Simulation summary

formula & symmetry & case & observed & theory & remark & result \\
\hline
TiRuAs & P-62m & at 2 gigapascals & - & LAK & - & density of states within about 0.2 eV of the Fermi level 0.692 states/eV per atom \\
diamond cubic Si & - & - & shear modulus = 64.1 GPa, Young's modulus = 179 GPa (single crystal, 298 K, whisker), C11 = 165.64 GPa (single crystal, 298 K, pure, ultrasonic), C12 = 64 GPa (cubic, single crystal, 298 K, adiabatic), C44 = 79.6 GPa (cubic, single crystal, 298 K) & WC & - & shear modulus (Hill average) 61.52 GPa; Young's modulus (Hill average) 151.5 GPa; elastic constant C11 156.7 GPa; elastic constant C12 62.64 GPa; elastic constant C44 73.62 GPa \\
InVN2Cl2 & Cm & (100) plane strained biaxially by -2% & - & PET-MAD-S 1.6+D3(BJ) (machine-learned potential) & - & volume 18.4 Å³ per atom \\
Ga3AlAs4 & Amm2 & at 2 gigapascals & - & GFN1-xTB (tight binding) & without LO-TO splitting & highest zone-center phonon frequency 335 cm⁻¹ \\
β-cristobalite SiO2 & Fd-3m & -1.2% [111] uniaxial strain & unstrained SiO2 (rutile (stishovite), P42/mnm): highest zone-centre phonon = 967 cm⁻¹ (Raman scattering) & Vashishta (force field) & without LO-TO splitting & highest zone-center phonon frequency 575 cm⁻¹ \\
wurtzite SiGe & P63mc & - & Si0.5Ge0.5 (alloy, amorphous): optical gap = 1.43 eV (film, hydrogenated a-Si,Ge:H, about 50 at.% Ge, magnetron sputtered, Tauc plot) & GGA-PBEsol & - & calculated band gap 0.29 eV \\
Co3Ni5Si8 & Pm & uniaxial [001] strain of +2%, laterally clamped & - & SevenNet-l3i5 (machine-learned potential) & - & energy relative to the unstrained cell 3.008 meV/atom; uniaxial stress, positive in tension 3.925 GPa \\
In4AlGaSe3S3 & Cm & (001) plane strained biaxially by -1% & - & PBE+D3(BJ) & - & volume 23.7 Å³ per atom \\
defect chalcopyrite HgGa2S4 & - & +1% [001] uniaxial strain & - & GGA-PBE & - & mean electron effective mass 0.19 electron masses \\
Ga7AlSb8 & Pmm2 & - & - & PET-MAD-S 1.6 (machine-learned potential) & - & lowest optical phonon at the zone centre (negative if imaginary) 44.54 cm⁻¹ \\
CuS & P42/mmc & - & CuS (P63/mmc): volume = 16.97 Å³/atom (diffraction) & r²SCAN & - & volume 17.8 Å³ per atom \\
GeSiCSn & Cm & -3% biaxial strain in the (001) plane & - & GGA-PBE & - & density of states within about 0.2 eV of the Fermi level 0.106 states/eV per atom; energy relative to the unstrained cell 17.64 meV/atom; mean in-plane stress, positive in tension -4.977 GPa \\
CoNi3Si8 & C2/m & +3.6% shear deformation between [010] and [100] & - & GGA-PBE & - & mean distance to the nearest neighbour 2.321 Å; shortest distance from Ni to its first shell of neighbours 2.328 Å; longest distance from Ni to its first shell of neighbours 2.368 Å \\
WMoN & R3m & at 6 gigapascals & - & AM05 & - & density of states within about 0.2 eV of the Fermi level 0.532 states/eV per atom; mean Fermi velocity 4.174 10⁵ m/s \\
MoSeTe & P-6m2 & - & - & HSE06@PBE & - & calculated band gap 1.05 eV \\
SnSSe & Cm & (001) plane strained biaxially by -0.8% & - & PBE+D3(BJ) & - & longest distance from S to its first shell of neighbours 2.608 Å; strain normal to the (001) plane 0.790 % \\